DFT results

Within DFT (PBE), a rhombohedral ordered KCl$_{0.5}$Br$_{0.5}$(11$\bar{2}$0) slab [#166] (film thickness 4.6 Å) is found to have a theoretical E$_{gap}$ of 4.2 eV. Within DFT (PBEsol), monoclinic As$_2$Ga$_3$O$_{12}$P [#5] (remark: doubtful) is found to have a hole effective mass m$_h$* harmonically averaged over directions of 5.705 m₀. MnP-type PtSi was studied in DFT (PBEsol), where its volume per atom equals 15 Å3/atom. Experiment gives PtSi (Pnma) a volume of 14.95 Å³/atom (diffraction). SnSiO4 [C2221] was studied in vdW-DF2 (remark: doubtful), where its hole effective mass m$_h$* harmonically averaged over directions equals 3.567 m₀. TiNbC2 [P4/mmm] was studied in DFT (PBEsol), where its N(E) within ~0.2 eV of E$_F$ equals 0.319 states/eV per atom and its ⟨v$_F$⟩ equals 6.411 10⁵ m/s. orthorhombic Br$_2$Cr$_2$ISb [#25] was studied in DFT-LDA, where its spin polarization ratio near the Fermi energy equals 84.45 % and its maximum local spin moment equals 3.719 μ_B. Within SevenNet-l3i5+D3(BJ) (machine-learned potential), a neutral oxygen-site vacancy in cubic spinel Ga$_2$O$_4$Zn (28 atoms per supercell, pure elements as reference) is found to have a formation energy of 5.4 eV. Au substituting for Ru in MoRu [P-6m2] (1 in 18) was studied in PET-OMat-S (machine-learned potential), where its substitution energy E$_{sub}$ equals 0.3 eV. Within vdW-DF, neutral antisite yttrium on the scandium sublattice in monoclinic Al$_3$N$_6$Sc$_2$Y [#12] (36 atoms per supercell, pure elements as reference) (remark: doubtful: it includes the strain energy of another functional's geometry) is found to have a formation energy of 1.6 eV. Within DFT-LDA, an atomically thin sheet of tungstenite (S$_2$W) [#194] (layer number N = 1) is found to have a theoretical E$_{gap}$ of 1.9 eV. Experimentally, S2W (2H, P63/mmc) has an optical gap of 1.99 eV (monolayer, film, photoluminescence). A neutral nitrogen-site vacancy in cubic F$_3$Mg$_3$N [#221] (28 atoms per supercell, pure elements as reference) was studied in AM05 (remark: doubtful: it includes the strain energy of another functional's geometry), where its formation energy equals 5.8 eV. a monoclinic O$_4$WZn(001) slab (film thickness 4.9 Å) was studied in HSE06@PBE, where its theoretical E$_g$ (direct) equals 5.839 eV.